{"formula": "NiAs-type molybdenum mononitride", "sg": "P6_3/mmc", "lab value": "MoN (P63mc): volume = 10.01 Å³/atom (diffraction)", "xc": "PET-OMAD-S (machine-learned potential)", "volume [Å³ per atom]": 9.8}
{"formula": "MoWS2Se2", "sg": "P-6m2", "xc": "r2SCAN+rVV10", "volume [Å³ per atom]": 19.3}
{"formula": "Ni-Ag-Cu-Al compound NiAgCuAl", "sg": "F-43m", "xc": "GGA-PBEsol", "theoretical band gap [eV]": 0.00}
{"formula": "Co-Au-Cu-In compound CoAuCuIn", "sg": "F-43m", "xc": "GGA-PBE", "density of states within about 0.2 eV of the Fermi level [states/eV per atom]": 0.662, "mean Fermi velocity [10⁵ m/s]": 4.490, "spin polarisation near the Fermi level [%]": -28.96, "largest spin moment on one atom [μB]": 0.599}